Simulation summary

* thortveitite-type Cd2V2O7, F_O defect (site 1 of 3), 1 of 21 replaced: DFT-PBE substitution energy E_sub 0.27 eV
* C40 TaSi2 (0001) (P6_422), 6.6 Å slab: revPBE density of electronic states g(E) within roughly 0.2 eV on either side of the Fermi level 0.825 states/eV per atom
* rhombohedral PtAgCu3 (11-20) (R3m), 6.8 Å slab: AM05 (remark: doubtful: it includes the strain energy of another functional's geometry) surface energy σ 1.92 J m⁻²
* triclinic Al13Os4 (P-1), Os_Al^{0} defect (site 5 of 7), Os-rich case, periodic cell with 34 atoms: DFT (r2SCAN) E_form 0.73 eV
* trigonal Ti2MoWFe8 (P3m1): DFT (r2SCAN) (remark: doubtful: it includes the strain energy of another functional's geometry) E_f 0.11 eV/atom
* tetragonal LuBa2Cu3O6 (P4/mmm): DFT (r2SCAN) unit-cell edge length a 3.823 Å, lattice parameter c 11.93 Å, mass per unit volume 7.014 g cm⁻³, average nearest-neighbor distance 2.065 Å, minimum interatomic distance 1.796 Å; vs measured: a = 3.84, c = 11.841 Å (diffraction)
* orthorhombic ZrTiNiSi3 (Amm2): PET-OMat-S (machine-learned potential) compression modulus 128 GPa
* tetragonal CaCrF4 (I4/mcm), Cl_F defect, 1 of 16 replaced: DFT-PBEsol substitution energy E_sub 2.66 eV
* LiCuHBr (R3m), (11-20) surface, 5.6 Å film: DFT-PBEsol E_vac − E_CBM 2.88 eV
* W4MoSi10 (Fmmm), Re substituting for W (site 1 of 2), 1 in 12: PET-OMat-S (machine-learned potential) substitution energy E_sub -0.09 eV
* rhombohedral PbBrI (R3m): HSE06@PBE computed electronic band gap 3.09 eV
* orthorhombic Ta2Mo (001) (Fmmm), 6.8 Å slab: DFT-PBE average nearest-neighbor distance 2.706 Å, slab thickness between the outermost nuclei 4.333 Å, minimum interatomic distance 2.706 Å
* rhombohedral Li4SrP2 (10-10) (R-3m), 6.1 Å slab: DFT-PBEsol average nearest-neighbor distance 2.461 Å, slab thickness between the outermost nuclei 6.375 Å, minimum interatomic distance 2.254 Å
* orthorhombic ordered PbTe0.5Se0.5 (110) (Pmc2_1), 6.4 Å slab: DFT-PBEsol average nearest-neighbor distance 2.904 Å, slab thickness between the outermost nuclei 3.349 Å, minimum interatomic distance 2.787 Å
* RhCo (P-6m2), (11-20) surface, 3.9 Å film: PET-OMat-S (machine-learned potential) surface energy σ 2.35 J m⁻²
* rock salt ScN (Fm-3m), S_N defect, 1 of 16 replaced: DFT-PBEsol substitution energy E_sub 1.07 eV